Relaxed structures from a DFT study of Rh on Ge's site in GeSe (Pnma)

They can include metastable forms and reference structures, such as a clean host or a free molecule. Learned potentials proposed many of the starting structures, and made any amorphous part.

A periodic cell (Ge23RhSe24, charge +1), relaxed in r2SCAN+rVV10 with forces of up to 0.17 eV/Å left:
48
Lattice="0 -3.7969 -9.0978 0 -11.3908 0 -10.9665 0 -4.5489" pbc="T T T"
Ge -9.743 -10.442 -13.082
Ge -9.782 -6.627 -13.071
Rh -10.515 -14.213 -12.779
Se -9.54 -12.351 -11.393
Se -9.365 -8.53 -11.43
Se -9.533 -4.714 -11.396
Ge -6.953 -4.611 -11.086
Ge -6.981 -12.386 -11.044
Ge -6.842 -8.505 -10.992
Ge -1.207 -8.534 -9.497
Se -7.107 -10.462 -9.335
Se -7.055 -6.542 -9.344
Se -7.099 -2.83 -9.275
Se -3.517 -12.401 -8.998
Se -3.714 -8.564 -9.031
Se -3.448 -4.73 -9.034
Ge -9.557 -10.417 -8.761
Ge -9.507 -6.584 -8.761
Ge -9.546 -2.887 -8.716
Ge -4.093 -10.491 -7.37
Ge -4.078 -6.627 -7.401
Ge -3.993 -2.898 -7.409
Se -9.341 -12.352 -7.081
Se -9.307 -8.502 -7.097
Se -9.233 -4.749 -7.014
Se -1.658 -10.415 -6.7
Se -1.661 -6.657 -6.693
Se -1.541 -2.865 -6.671
Ge -6.85 -4.716 -6.247
Ge -7.074 -12.164 -6.108
Ge -7.04 -8.682 -6.095
Ge -1.241 -12.273 -5.018
Ge -1.356 -8.534 -4.99
Ge -1.177 -4.828 -4.975
Se -7.286 -6.633 -4.576
Se -7.329 -2.81 -4.586
Se -3.734 -12.42 -4.495
Se -8.077 -10.419 -4.529
Se -3.83 -8.554 -4.451
Se -3.66 -4.776 -4.323
Ge -4.103 -10.518 -2.813
Ge -4.022 -6.713 -2.673
Ge -3.955 -2.843 -2.683
Se -1.572 -10.441 -2.356
Se -1.436 -2.803 -2.096
Se -1.502 -6.71 -2.046
Ge -1.082 -8.764 -0.562
Ge -0.979 -0.746 -0.611

A periodic cell (Ge23RhSe24, atomic moments summing to 0.8 μB), relaxed in r2SCAN+rVV10:
48
Lattice="0 -3.7969 -9.0978 0 -11.3908 0 -10.9665 0 -4.5489" pbc="T T T"
Ge -9.735 -10.449 -13.06
Ge -9.744 -6.616 -13.021
Rh -10.494 -14.234 -12.741
Se -9.53 -12.315 -11.374
Se -9.339 -8.548 -11.421
Se -9.466 -4.785 -11.331
Ge -6.993 -12.361 -11.014
Ge -6.935 -4.659 -11.01
Ge -6.816 -8.51 -10.919
Se -7.118 -10.457 -9.278
Se -7.059 -6.583 -9.251
Se -7.111 -2.82 -9.263
Se -3.463 -12.408 -9.036
Se -3.692 -8.564 -9.041
Se -3.451 -4.731 -9.028
Ge -9.536 -6.586 -8.78
Ge -9.581 -10.427 -8.744
Ge -9.561 -2.876 -8.732
Ge -4.085 -10.519 -7.421
Ge -4.075 -6.641 -7.405
Ge -3.988 -2.876 -7.435
Se -9.351 -12.361 -7.078
Se -9.35 -8.504 -7.056
Se -9.274 -4.74 -7.024
Se -1.67 -10.41 -6.671
Se -1.653 -6.662 -6.674
Se -1.539 -2.851 -6.683
Ge -6.874 -4.706 -6.265
Ge -7.071 -12.137 -6.105
Ge -7.071 -8.686 -6.095
Ge -1.275 -12.273 -4.995
Ge -1.402 -8.534 -4.952
Ge -1.265 -4.828 -4.945
Se -7.289 -6.618 -4.597
Se -7.31 -2.797 -4.601
Se -3.768 -12.404 -4.506
Se -8.081 -10.434 -4.505
Se -3.883 -8.563 -4.453
Se -3.729 -4.742 -4.396
Ge -4.111 -10.508 -2.796
Ge -4.062 -6.687 -2.716
Ge -3.991 -2.834 -2.71
Se -1.593 -10.437 -2.362
Se -1.557 -6.681 -2.15
Se -1.47 -2.786 -2.135
Ge -0.961 -8.774 -0.558
Ge -0.964 -0.728 -0.596
Ge -1.197 -4.753 -0.507

A periodic cell (Ge23RhSe24, charge -1), relaxed in r2SCAN+rVV10:
48
Lattice="0 -3.7969 -9.0978 0 -11.3908 0 -10.9665 0 -4.5489" pbc="T T T"
Ge -9.756 -10.426 -13.076
Ge -9.745 -6.64 -12.961
Rh -10.532 -14.296 -12.685
Se -9.542 -12.318 -11.372
Se -9.297 -8.591 -11.394
Se -9.379 -4.871 -11.22
Ge -7.003 -12.393 -11.039
Ge -6.878 -4.736 -10.958
Ge -6.761 -8.543 -10.881
Se -7.096 -10.503 -9.276
Se -7.092 -2.837 -9.268
Se -6.999 -6.653 -9.164
Se -3.318 -12.327 -9.096
Se -3.67 -8.508 -9.021
Se -3.422 -4.68 -9.004
Ge -9.499 -6.597 -8.842
Ge -9.559 -2.885 -8.762
Ge -9.578 -10.446 -8.743
Ge -4.039 -10.528 -7.465
Ge -3.967 -2.752 -7.486
Ge -3.998 -6.596 -7.359
Se -9.351 -12.384 -7.081
Se -9.298 -4.756 -7.057
Se -9.348 -8.524 -7.049
Se -1.644 -10.363 -6.651
Se -1.607 -6.631 -6.587
Se -1.571 -2.841 -6.634
Ge -6.895 -4.726 -6.293
Ge -7.087 -12.152 -6.086
Ge -7.096 -8.753 -6.075
Ge -1.289 -12.247 -4.99
Ge -1.416 -8.52 -4.9
Ge -1.358 -4.835 -4.761
Se -7.306 -6.646 -4.629
Se -7.318 -2.836 -4.61
Se -3.791 -12.328 -4.489
Se -8.131 -10.496 -4.452
Se -3.912 -8.526 -4.46
Se -3.85 -4.634 -4.493
Ge -4.06 -10.434 -2.751
Ge -4.118 -6.59 -2.78
Ge -4.024 -2.78 -2.734
Se -1.547 -10.379 -2.356
Se -1.658 -6.534 -2.362
Se -1.496 -2.715 -2.149
Ge -1.221 -4.751 -0.638
Ge -0.974 -0.617 -0.559
Ge -0.627 -8.795 -0.437

A periodic cell (Ge23RhSe24, charge +1), relaxed in HSE06:
48
Lattice="0 -3.7969 -9.0978 0 -11.3908 0 -10.9665 0 -4.5489" pbc="T T T"
Ge -9.74 -10.442 -13.074
Ge -9.77 -6.622 -13.061
Rh -10.511 -14.217 -12.763
Se -9.568 -12.374 -11.405
Se -9.362 -8.529 -11.424
Se -9.549 -4.691 -11.401
Ge -6.988 -4.594 -11.091
Ge -7.019 -12.388 -11.048
Ge -6.853 -8.5 -10.983
Ge -1.2 -8.539 -9.49
Se -7.092 -6.523 -9.363
Se -7.155 -10.467 -9.347
Se -7.145 -2.823 -9.284
Se -3.482 -12.414 -8.998
Se -3.689 -8.568 -9.04
Se -3.419 -4.726 -9.032
Ge -9.583 -10.414 -8.743
Ge -9.52 -6.585 -8.743
Ge -9.57 -2.879 -8.703
Ge -4.066 -10.494 -7.383
Ge -4.051 -6.634 -7.413
Ge -3.978 -2.9 -7.408
Se -9.361 -12.349 -7.075
Se -9.322 -8.5 -7.082
Se -9.249 -4.742 -7.001
Se -1.637 -10.414 -6.716
Se -1.637 -6.665 -6.709
Se -1.533 -2.861 -6.68
Ge -6.873 -4.712 -6.225
Ge -7.101 -12.137 -6.099
Ge -7.064 -8.69 -6.079
Ge -1.219 -12.264 -5.03
Ge -1.338 -8.541 -5.006
Ge -1.157 -4.837 -4.995
Se -7.304 -6.637 -4.566
Se -7.344 -2.79 -4.578
Se -3.692 -12.427 -4.501
Se -8.119 -10.413 -4.523
Se -3.798 -8.563 -4.456
Se -3.613 -4.779 -4.321
Ge -4.074 -10.524 -2.829
Ge -4.002 -6.72 -2.684
Ge -3.928 -2.845 -2.689
Se -1.563 -10.453 -2.365
Se -1.42 -2.791 -2.078
Se -1.49 -6.727 -2.028
Ge -1.078 -8.781 -0.572
Ge -0.996 -0.747 -0.61

A periodic cell (Ge23RhSe24, net moment 1 μB), relaxed in HSE06:
48
Lattice="0 -3.7969 -9.0978 0 -11.3908 0 -10.9665 0 -4.5489" pbc="T T T"
Ge -9.744 -10.437 -13.053
Ge -9.757 -6.63 -13.021
Rh -10.484 -14.23 -12.707
Se -9.539 -12.302 -11.365
Se -9.343 -8.544 -11.411
Se -9.487 -4.797 -11.321
Ge -7.023 -12.355 -11.02
Ge -6.973 -4.671 -11.02
Ge -6.829 -8.512 -10.925
Ge -1.199 -8.553 -9.593
Se -7.142 -10.455 -9.282
Se -7.066 -6.588 -9.257
Se -7.147 -2.824 -9.281
Se -3.451 -12.401 -9.04
Se -3.677 -8.56 -9.045
Se -3.422 -4.726 -9.037
Ge -9.536 -6.585 -8.769
Ge -9.597 -10.412 -8.737
Ge -9.582 -2.88 -8.724
Ge -4.06 -10.511 -7.413
Ge -4.041 -6.631 -7.412
Ge -3.955 -2.877 -7.434
Se -9.376 -12.358 -7.078
Se -9.372 -8.493 -7.056
Se -9.287 -4.743 -7.013
Se -1.644 -10.399 -6.69
Se -1.638 -6.676 -6.675
Se -1.523 -2.856 -6.674
Ge -6.898 -4.717 -6.262
Ge -7.119 -12.128 -6.085
Ge -7.111 -8.711 -6.076
Ge -1.241 -12.265 -5.017
Ge -1.379 -8.541 -4.962
Ge -1.228 -4.834 -4.963
Se -7.316 -6.632 -4.593
Se -7.338 -2.808 -4.6
Se -3.725 -12.407 -4.499
Se -8.124 -10.436 -4.474
Se -3.85 -8.557 -4.452
Se -3.695 -4.747 -4.392
Ge -4.08 -10.511 -2.802
Ge -4.037 -6.682 -2.716
Ge -3.964 -2.842 -2.713
Se -1.574 -10.429 -2.38
Se -1.539 -6.683 -2.151
Se -1.46 -2.793 -2.136
Ge -0.989 -8.739 -0.592
Ge -0.976 -0.734 -0.62

A periodic cell (Ge23RhSe24, charge -1), relaxed in HSE06:
48
Lattice="0 -3.7969 -9.0978 0 -11.3908 0 -10.9665 0 -4.5489" pbc="T T T"
Ge -9.761 -10.422 -13.066
Ge -9.75 -6.654 -12.943
Rh -10.54 -14.304 -12.678
Se -9.583 -12.341 -11.39
Se -9.301 -8.599 -11.38
Se -9.393 -4.882 -11.215
Ge -7.052 -12.403 -11.062
Ge -6.911 -4.749 -10.959
Ge -6.775 -8.557 -10.88
Se -7.125 -10.521 -9.288
Se -7.125 -2.838 -9.291
Se -7.013 -6.663 -9.172
Se -3.291 -12.331 -9.093
Se -3.658 -8.508 -9.023
Se -3.399 -4.664 -9.003
Ge -9.506 -6.607 -8.849
Ge -9.573 -2.891 -8.762
Ge -9.59 -10.448 -8.741
Ge -4.012 -10.53 -7.466
Ge -3.939 -2.74 -7.478
Ge -3.969 -6.588 -7.364
Se -9.36 -12.392 -7.089
Se -9.36 -8.53 -7.058
Se -9.309 -4.768 -7.069
Se -1.623 -10.35 -6.65
Se -1.59 -6.628 -6.584
Se -1.55 -2.836 -6.639
Ge -6.918 -4.742 -6.288
Ge -7.115 -12.153 -6.071
Ge -7.122 -8.77 -6.059
Ge -1.266 -12.246 -4.999
Ge -1.405 -8.515 -4.894
Ge -1.338 -4.826 -4.772
Se -7.325 -6.658 -4.623
Se -7.344 -2.846 -4.606
Se -3.756 -12.321 -4.478
Se -8.169 -10.502 -4.45
Se -3.886 -8.515 -4.451
Se -3.825 -4.616 -4.488
Ge -4.094 -6.569 -2.788
Ge -4.025 -10.425 -2.747
Ge -3.989 -2.763 -2.723
Se -1.523 -10.37 -2.363
Se -1.643 -6.523 -2.36
Se -1.47 -2.682 -2.128
Ge -1.221 -4.738 -0.636
Ge -0.991 -0.609 -0.578
Ge -0.638 -8.785 -0.441

A periodic cell (Ge23RhSe24, charge +1), relaxed in DD-RSH-CAM:
48
Lattice="0 -3.7969 -9.0978 0 -11.3908 0 -10.9665 0 -4.5489" pbc="T T T"
Ge -9.749 -10.444 -13.067
Ge -9.782 -6.619 -13.056
Rh -10.498 -14.215 -12.76
Se -9.564 -12.379 -11.396
Se -9.361 -8.528 -11.417
Se -9.544 -4.686 -11.396
Ge -6.975 -4.594 -11.088
Ge -7.007 -12.385 -11.046
Ge -6.839 -8.499 -10.982
Ge -1.192 -8.539 -9.494
Se -7.085 -6.526 -9.355
Se -7.15 -10.463 -9.341
Se -7.141 -2.822 -9.278
Se -3.491 -12.41 -9.004
Se -3.69 -8.569 -9.044
Se -3.425 -4.731 -9.038
Ge -9.588 -10.412 -8.742
Ge -9.525 -6.586 -8.743
Ge -9.576 -2.88 -8.701
Ge -4.081 -10.494 -7.383
Ge -4.069 -6.637 -7.416
Ge -3.989 -2.902 -7.413
Se -9.361 -12.349 -7.069
Se -9.321 -8.501 -7.074
Se -9.247 -4.743 -6.997
Se -1.641 -10.414 -6.719
Se -1.644 -6.666 -6.715
Se -1.533 -2.858 -6.688
Ge -6.861 -4.711 -6.225
Ge -7.089 -12.139 -6.098
Ge -7.051 -8.684 -6.077
Ge -1.211 -12.266 -5.032
Ge -1.334 -8.541 -5.006
Ge -1.149 -4.835 -5.001
Se -7.304 -6.632 -4.559
Se -7.346 -2.792 -4.573
Se -3.696 -12.427 -4.507
Se -8.103 -10.412 -4.521
Se -3.803 -8.566 -4.458
Se -3.618 -4.781 -4.329
Ge -4.082 -10.528 -2.826
Ge -4.02 -6.718 -2.686
Ge -3.944 -2.849 -2.693
Se -1.559 -10.452 -2.364
Se -1.427 -2.8 -2.09
Se -1.498 -6.718 -2.04
Ge -1.074 -8.766 -0.575
Ge -0.989 -0.761 -0.614

A periodic cell (Ge23RhSe24, net moment 1 μB), relaxed in DD-RSH-CAM:
48
Lattice="0 -3.7969 -9.0978 0 -11.3908 0 -10.9665 0 -4.5489" pbc="T T T"
Ge -9.754 -10.443 -13.043
Ge -9.771 -6.631 -13.014
Rh -10.449 -14.23 -12.695
Se -9.336 -8.543 -11.406
Se -9.525 -12.299 -11.344
Se -9.471 -4.806 -11.304
Ge -7.006 -12.349 -11.005
Ge -6.953 -4.671 -11.009
Ge -6.813 -8.512 -10.907
Ge -1.186 -8.547 -9.582
Se -7.134 -10.451 -9.26
Se -7.146 -2.822 -9.267
Se -7.059 -6.587 -9.238
Se -3.489 -12.397 -9.049
Se -3.68 -8.562 -9.049
Se -3.441 -4.731 -9.049
Ge -9.538 -6.596 -8.772
Ge -9.606 -10.41 -8.744
Ge -9.589 -2.877 -8.723
Ge -4.082 -10.509 -7.412
Ge -4.059 -6.632 -7.415
Ge -3.972 -2.879 -7.44
Se -9.37 -12.352 -7.076
Se -9.362 -8.504 -7.041
Se -9.283 -4.748 -7.018
Se -1.656 -10.404 -6.689
Se -1.641 -6.669 -6.69
Se -1.524 -2.846 -6.695
Ge -6.889 -4.715 -6.263
Ge -7.101 -12.132 -6.089
Ge -7.091 -8.703 -6.071
Ge -1.226 -12.272 -5.018
Ge -1.377 -8.537 -4.964
Ge -1.209 -4.82 -4.983
Se -7.311 -6.622 -4.585
Se -7.34 -2.807 -4.597
Se -3.727 -12.406 -4.513
Se -8.093 -10.439 -4.469
Se -3.857 -8.563 -4.461
Se -3.686 -4.758 -4.398
Ge -4.092 -10.518 -2.808
Ge -4.064 -6.688 -2.727
Ge -3.979 -2.847 -2.73
Se -1.584 -10.429 -2.378
Se -1.554 -6.677 -2.155
Se -1.469 -2.802 -2.149
Ge -1.013 -8.695 -0.611
Ge -0.974 -0.764 -0.633

A periodic cell (Ge23RhSe24, charge -1), relaxed in DD-RSH-CAM:
48
Lattice="0 -3.7969 -9.0978 0 -11.3908 0 -10.9665 0 -4.5489" pbc="T T T"
Ge -9.776 -10.424 -13.062
Ge -9.761 -6.651 -12.939
Rh -10.536 -14.291 -12.673
Se -9.577 -12.337 -11.379
Se -9.3 -8.597 -11.379
Se -9.388 -4.877 -11.208
Ge -7.039 -12.397 -11.057
Ge -6.9 -4.748 -10.956
Ge -6.76 -8.555 -10.878
Se -7.116 -10.516 -9.279
Se -7.118 -2.837 -9.284
Se -7.005 -6.665 -9.163
Se -3.29 -12.325 -9.1
Se -3.654 -8.509 -9.025
Se -3.397 -4.671 -9.01
Ge -9.509 -6.606 -8.856
Ge -9.578 -2.891 -8.765
Ge -9.595 -10.447 -8.747
Ge -4.024 -10.528 -7.466
Ge -3.948 -2.743 -7.486
Ge -3.981 -6.588 -7.365
Se -9.359 -12.39 -7.087
Se -9.356 -8.531 -7.053
Se -9.307 -4.77 -7.07
Se -1.627 -10.347 -6.649
Se -1.594 -6.629 -6.585
Se -1.557 -2.834 -6.644
Ge -6.907 -4.743 -6.289
Ge -7.104 -12.15 -6.068
Ge -7.109 -8.767 -6.056
Ge -1.26 -12.248 -5
Ge -1.402 -8.513 -4.888
Ge -1.334 -4.824 -4.773
Se -7.33 -6.655 -4.616
Se -7.347 -2.848 -4.604
Se -3.763 -12.323 -4.482
Se -3.895 -8.518 -4.455
Se -3.83 -4.623 -4.494
Se -8.162 -10.5 -4.446
Ge -4.11 -6.575 -2.788
Ge -4.037 -10.428 -2.746
Ge -4.008 -2.77 -2.726
Se -1.523 -10.371 -2.366
Se -1.647 -6.529 -2.361
Se -1.478 -2.69 -2.141
Ge -1.208 -4.737 -0.639
Ge -0.974 -0.623 -0.583
Ge -0.639 -8.779 -0.452
